Q: What does HISS give for Ni3TeO6 [R3] (on the r2SCAN+U structure)?
A: The calculated band gap is 4.4 eV.
As measured, it has a band gap of 2.6 eV (single crystal, optical transmittance).

Task: estimate the r²SCANh result for Ag₂VI₃O₁₁ [Pbca, no. 61] (at the r2SCAN+rVV10 geometry).
Answer: calculated band gap 1.7 eV

Q: What does r²SCAN0 give for InPS4 [I-4] (on the r2SCAN structure)?
A: The calculated band gap is 4.5 eV.
In experiments on InPS4 (I-4), the band gap is 3.44 eV.

Q: What does optB86b-vdW give for LiNiPO4 [Pnma]?
A: The calculated band gap is 1.4 eV.
In experiments on it, the optical gap is 5.1 eV (powder, main absorption edge in diffuse reflectance).

Task: estimate the CAM-B3LYP result for lead hexaferrite (PbFe₁₂O₁₉) (structure optimized with r2SCAN+U).
Answer: calculated band gap 5.8 eV
In experiments on it, the band gap is 2.3 eV (n-type electrode).

Task: estimate the G0W0 from HSE06 result for CdCl2-type CoCl2 [R-3m] (on the r2SCAN+U+rVV10 structure).
Answer: calculated band gap 5.6 eV
Experiment gives it an optical gap of 3.35 eV (single crystal, charge-transfer absorption edge).

Task: estimate the r²SCAN, corrected for spin-orbit coupling result for Bi₂O₂Se [I4/mmm, no. 139].
Answer: calculated band gap 0.6 eV

Q: What does HSEsol give for NaSmP2S6 [P21/c] (remark: 4f levels left out)?
A: The calculated band gap is 3.8 eV.